Simulation summary

r2SCAN run on BeZn4S5 [I-4m2, #119], (100) surface plane finished: surface energy γ = 0.6 J/m^2
r2SCAN run on Pd2TlTe3 [P-3m1, #164] finished: K0 = 27 GPa
r²SCAN+rVV10 run on SnRh2Sb [Pmc21, #26] finished: shear modulus μ = 70 GPa, tensile modulus = 181 GPa
r2SCAN run on OsSc6Te2 [P-62m, #189] finished: average volume per atom = 22 Å3/atom; vs lab value: volume = 21.63 Å³/atom (diffraction)
r²SCAN+rVV10 run on SO2 [Aea2, #41] finished: shear modulus μ = 6 GPa, tensile modulus = 16 GPa
r2SCAN run on Cu3Ca2 [Cmce, #64] finished: ρ = 4.54 g cm⁻³, decomposition energy ΔEd (compound minus competing phases) = 10 meV atom⁻¹, E_coh per atom = 3.27 eV/atom, electronic DOS g(EF) = 0.479 per eV per atom
r²SCAN+U run on Mg2Mn(PO4)2 [P21/c] finished: ρ = 2.96 g cm⁻³, decomposition energy ΔEd (compound minus competing phases) = 4 meV atom⁻¹
Boltzmann equation in r²SCAN run on AgTa2Te4 [Pm] finished: average relative linewidth ⟨Γ/ω⟩ at 300 K from the r2SCAN phonon Boltzmann equation = 15.11 %
r2SCAN run on CuMoTi2 [P4/mmm, #123] finished: proportion of the positive part of the thermal expansion coefficient α at 300 K cancelled by phonons with Grüneisen parameter γ < 0, from the r2SCAN functional = 0.00 %, fully quasi-harmonic mean linear thermal expansivity at T = 300 K computed with r2SCAN = 9.4 10⁻⁶/K, tensile modulus × squared mean CLTE (300 K, r2SCAN) = 8.7 J/(m³ K²)
optB86b-vdW run on OsBaSi [P4/nmm, #129] finished: ΔHf = -0.4 eV/atom
r²SCAN, with independent particles run on Be2Rh3Tb [P6/mmm, #191] finished: extinction coefficient k of the film at 248 nm = 2.13, n_film(248 nm) = 1.83
Boltzmann equation in r²SCAN+U run on MgMn5O8 [I-4m2] finished: κC/(κP + κC) at T = 300 K (r2SCAN+U phonon BTE) = 3.75 %, mean phonon Γ/ω (r2SCAN+U, 300 K) = 1.3 %
HSE06 run on VMg2N3 [Cmc21, #36] finished: calculated minimum vertical gap between the valence and conduction bands = 3.53 eV, ρ = 3.29 g cm⁻³, decomposition energy ΔEd (compound minus competing phases) = -79 meV atom⁻¹
r²SCAN+rVV10 run on HgLaCsTe3 [Cmcm, #63] finished: average volume per atom = 39 Å3/atom
r2SCAN run on Ti5ScN6 [C2/m, #12] finished: ρ = 5.23 g cm⁻³, decomposition energy ΔEd (compound minus competing phases) = 9 meV atom⁻¹, E_coh per atom = 6.66 eV/atom, electronic DOS g(EF) = 0.36 per eV per atom
DD-RSH-CAM with spin-orbit coupling run on CsBr3 [Pnma, #62] finished: calculated band gap = 4.8 eV